- BaAu5 (P6/mmm), (10-10) surface, 4.0 Å film: HISS (remark: doubtful) mean density of states in a window of roughly ±0.2 eV centred on EF 0.214 states/eV per atom
- (11-20)-oriented NiAs-type ScTe surface, thickness t = 6.1 Å: HSE06 hybrid DFT work function Φ 3.2 eV
- Nb14VSn (P4/mmm), neutral vacancy on the Nb sublattice (v_Nb) (site 2 of 5), 32-atom supercell: r2SCAN meta-GGA average outward movement of the atoms coordinating the defect site -0.143 angstrom, displacement d_max of the most displaced host atom 0.186 angstrom
- SrCrMn2F8 (Cmmm): MACE-MPA-0 (machine-learned potential) (remark: not the ground state) volume per atom 15 Å³/atom
- (100)-oriented ZrGaSe surface (P4/nmm), thickness t = 5.5 Å: DFT-LDA mean density of states in a window of roughly ±0.2 eV centred on EF 0.603 states/eV per atom
- Fe13Co2Ni (P4/mmm), Mn substituting for Co (site 1 of 2), 1 in 4: r²SCAN+rVV10 mean density of states in a window of roughly ±0.4 eV centred on EF 0.514 states/eV per atom, near-EF spin polarization -47.07 %, total magnetic moment per cell 80.35 Bohr magnetons, maximum site-projected spin moment 3.365 Bohr magnetons
- Cu2HgGeS3Te (Cm): r2SCAN meta-GGA (remark: doubtful: the gap is so narrow that the bands may be inverted) effective mass of electrons 0.07 mₑ
- NpSn3 (P4/mmm), Ca substituting for Np, 1 in 8: GGA-PBEsol energy of substitution -1.1 eV
- epsilon-In2S3, Pd dopant on an In site (Pd_In), 25% Pd-doped: HSE06 hybrid DFT (remark: doubtful: the cells may be in different spin or electronic states, so their differences needn't come from the stated change) calculated maximum gap around the Fermi energy 1.062 eV, calculated energy gap between occupied and unoccupied states 0.000 eV [expt.: undoped In2S3 (beta, tetragonal, I41/amd): band gap = 2.0 eV (single crystal, optical absorption)]
- (100)-oriented YAuBi2 surface (P4/nmm), thickness t = 9.2 Å: GGA-PBEsol (remark: doubtful) mean density of states in a window of roughly ±0.2 eV centred on EF 0.537 states/eV per atom
- Bi3InSe6 (Cmc21): GGA-PBEsol bulk modulus B 46 GPa
- Hf2PdCu2 (P4/mbm), (101) surface, 12.3 Å film: GGA-PBEsol mean density of states in a window of roughly ±0.2 eV centred on EF 0.830 states/eV per atom